Calculated properties

r2SCAN predicts that TiPd4Au4 [I4/mmm] has a mean atomic volume of 16.0 Å³/atom.
r2SCAN+U predicts that trigonal KFePdF6 [P312, trigonal] has a mean atomic volume of 16.4 Å³/atom.
r2SCAN predicts that monoclinic Pt2Ag3Zn4 [C2/m, monoclinic] has a mean atomic volume of 15.1 Å³/atom.
r2SCAN gives tetragonal GeF3 [P4_2/mcm, tetragonal] a mean atomic volume of 12.0 Å³/atom.
r2SCAN gives U3Fe2Si7 [Cmmm] a mean atomic volume of 16.4 Å³/atom. When U3Fe2Si7 (Cmmm) is measured, the volume is 16.44 Å³/atom (diffraction).
r2SCAN gives Pd8Ge2Te [C2/m] a mean atomic volume of 15.9 Å³/atom.
r2SCAN+rVV10 gives monoclinic KBeTiTe3 [P2_1/m, monoclinic] a mean atomic volume of 28.8 Å³/atom.
r2SCAN predicts that hexagonal CaInGe [P-62m, hexagonal] has a mean atomic volume of 24.5 Å³/atom.
r2SCAN+U predicts that monoclinic KLiMn2Si4O12 [C2/m, monoclinic] has a mean atomic volume of 11.8 Å³/atom. In experiments on it, the volume is 11.74 Å³/atom (diffraction).
r2SCAN predicts that rhombohedral ScMg2Au4Zn [R-3m, rhombohedral] has a mean atomic volume of 17.5 Å³/atom.
r2SCAN+rVV10 predicts that NbPo2 [R3m] has a mean atomic volume of 30.2 Å³/atom.
r2SCAN gives Ir5Zn2GaB2 [P4/mbm] a mean atomic volume of 12.7 Å³/atom.